## tetragonal Y2SiS [I41/amd]
r2SCAN meta-GGA results
atomic volume: 23 Å3/atom

## monoclinic ordered Mg0.125Zn0.875O [Cm]
HSE06 hybrid DFT results
atomic volume: 12 Å3/atom

## tetragonal ordered InSb0.5As0.5 [P-4m2]
HSEsol results
atomic volume: 31 Å3/atom

## Cs2LiNbSe4 [Fddd]
r²SCAN+rVV10 results
atomic volume: 35 Å3/atom

## trigonal Bi4As2S3 [P-3m1]
r²SCAN+rVV10 results
atomic volume: 26 Å3/atom

## monoclinic Cd2MoO7Se [P21]
r2SCAN meta-GGA results
atomic volume: 16 Å3/atom

## hexagonal Ga3Y5 [P63/mcm]
r2SCAN meta-GGA results
atomic volume: 27 Å3/atom
lab value: Ga3Y5 (P4/ncc): volume 25.85 Å³/atom (diffraction)

## rhombohedral ScCuSe2 [R3m]
r2SCAN meta-GGA results
atomic volume: 21 Å3/atom

## B33 NiTi [Cmcm]
r2SCAN meta-GGA results
atomic volume: 14 Å3/atom
lab value: NiTi (P21/m): volume 13.64 Å³/atom (diffraction)

## FeB-type YPt [Pnma]
optB86b-vdW results
atomic volume: 22 Å3/atom

## tetragonal ordered Hg0.2Cd0.8Te [I-4]
r²SCAN+rVV10 results
atomic volume: 35 Å3/atom

## Ag2CdGeO4 [I-4]
r2SCAN meta-GGA results
atomic volume: 14 Å3/atom